DFT results

## tetragonal CsLaMoO5 (P4/nmm, #129)
DFT (PBEsol) results
elastic stiffness constant C13: 19.50 GPa
elastic stiffness constant C33: 34.63 GPa
elastic stiffness constant C44: 2.51 GPa
Poisson's ratio from the Hill-averaged bulk and shear moduli: 0.374

## tetragonal RuWO5 (I4mm, #107), at p = 6 GPa
DFT (PBE) results
computed bandgap energy: 0.00 eV

## WC-type MoN (P-6m2), +1.6% biaxial strain in the (0001) plane
DFT (PBEsol) results
D(E) averaged from about 0.2 eV below to about 0.2 eV above EF: 0.543 states/eV per atom
Fermi-surface average of vF: 6.213 10⁵ m/s
energy difference ΔE with respect to the unstrained lattice: 10.10 meV per atom
average of the two in-plane principal stresses (tension taken as positive): 10.22 GPa

## orthorhombic Li3PSeS3 (Amm2, #38)
RPBE results
remark: doubtful: it includes the strain energy of another functional's geometry
formation energy: -0.84 eV/atom

## orthorhombic ordered Mg0.5Cd0.5Se (Amm2, #38)
DFT (PBEsol) results
atomic volume: 27.2 Å^3/atom

## tetragonal KLaZr2O6 (I-42m, #121), +1.6% (001) biaxial strain, out-of-plane dimension fixed
PET-MAD-S 1.6 (machine-learned potential) results
energy difference ΔE with respect to the unstrained lattice: 7.432 meV per atom
average of the two in-plane principal stresses (tension taken as positive): 5.187 GPa

## Sc2YAlO6 (P-6m2)
r2SCAN0 results
computed minimum direct energy gap: 6.202 eV

## MnSe (R-3m), -2% biaxial strain in the (0001) plane
PBEsol+U results
remark: doubtful: it includes the strain energy of another functional's geometry
energy difference ΔE with respect to the unstrained lattice: 11.44 meV per atom

## rutile-type ZnF2
revPBE results
atomic volume: 12.7 Å^3/atom
experiment: volume = 11.56 Å³/atom (293 K, diffraction)

## trigonal ordered ZnS0.25Se0.5Te0.25 (P3m1, #156)
Stillinger-Weber (force field) results
remark: without LO-TO splitting
highest phonon wavenumber at q = 0 (without LO–TO splitting): 424 1/cm

## ZnSiN2 (P3m1)
DFT (PBEsol) results
remark: without LO-TO splitting
highest phonon wavenumber at q = 0 (without LO–TO splitting): 1000 1/cm

## YNi4B (P6/mmm), +2.4% biaxial strain in the (10-10) plane
DFT (PBEsol) results
atomic volume: 12.3 Å^3/atom

## RbNiCl3 (P63/mmc), -1.5% biaxial strain in the (0001) plane
DFT (PBE) results
remark: doubtful
reciprocal of the direction-averaged inverse hole effective mass: 1.618 m_e

## CdO (Fm-3m)
DFT (PBE) results
mean NN distance: 2.391 angstrom
a-axis lattice constant: 4.783 angstrom
mean distance d_avg of the 6 nearest atoms from the Cd site: 2.391 angstrom
experiment: a = 4.7 Å

## In3GaAs3P (Amm2)
r2SCAN+D3(BJ)-ATM results
bulk modulus K: 65 GPa

## rhombohedral HfSiC2 (R3m, #160)
GW (G0W0 from PBE) results
computed bandgap energy: 1.61 eV

## cubic CaCr3Ni4O12 (Im-3, #204)
PBE+U results
atomic volume: 10.0 Å^3/atom

## hexagonal W5Mo2N7 (P-6m2, #187), [0001], [11-20] shear strain component = +4.5%
DFT (PBEsol) results
mean NN distance: 2.129 angstrom
minimum distance from N to its nearest neighbors: 2.108 angstrom
longest N–neighbour distance in the first coordination sphere: 2.319 angstrom

## tetragonal Mn6ZnAlC2 (P4/mmm, #123)
DFT (PBEsol) results
computed bandgap energy: 0.00 eV

## cubic ordered Al0.75Ga0.25N (Pm-3m, #221), at p = 16 GPa
SCAN results
remark: doubtful
lowest zone-centre optic mode frequency (negative when imaginary): 264.6 1/cm

## ZrSiC2 (P3m1), +1.6% biaxial strain in the (0001) plane, other dimensions held
DFT (LDA) results
average electron effective mass: 0.73 m_e

## tetragonal ordered Hf0.25Ti0.75 (P4/mmm, #123), [110], [001] shear strain component = +4.5%
PET-OMAD-S (machine-learned potential) results
remark: without LO-TO splitting
highest phonon wavenumber at q = 0 (without LO–TO splitting): 226 1/cm

## tetragonal LiVO2 (I41/amd, #141), +2.4% uniaxial strain parallel to [110]
MACE-MPA-0 (machine-learned potential) results
energy difference ΔE with respect to the unstrained lattice: 0.740 meV per atom
uniaxial stress (+ tensile, − compressive): 0.994 GPa

## luzonite-type Ga3InP4 (P-43m)
PBE+D3 results
atomic volume: 22.1 Å^3/atom

## monoclinic ordered SnGe0.5Si1.5N4 (Pm, #6)
DFT (PBEsol) results
remark: doubtful
reciprocal of the direction-averaged inverse hole effective mass: 1.762 m_e

## In2Ga2AsSb3 (R3m)
DFT (PBEsol) results
remark: doubtful: it includes the strain energy of another functional's geometry
formation energy: -0.07 eV/atom

## B1 YN
DFT (PBE) results
atomic volume: 14.8 Å^3/atom
experiment: volume = 14.50 Å³/atom (diffraction)

## rhombohedral Pd3Ni4 (R3m, #160), ferromagnetic configuration
DFT (PBEsol) results
magnetization M: 0.50 μB/atom

## monoclinic Au2Na3Ag3Se4 (Cm, #8)
DFT (PBE) results
atomic volume: 27.0 Å^3/atom

## Sc2CN (P4/mmm)
DFT (PBE) results
formation energy: -1.03 eV/atom

## Rb2HgF4 (I4/mmm)
LAK results
atomic volume: 20.8 Å^3/atom

## CdMg2Sn (F-43m)
PET-OMat-S (machine-learned potential) results
elastic stiffness constant C11: 35.44 GPa
elastic stiffness constant C12: 46.16 GPa
elastic stiffness constant C44: 13.25 GPa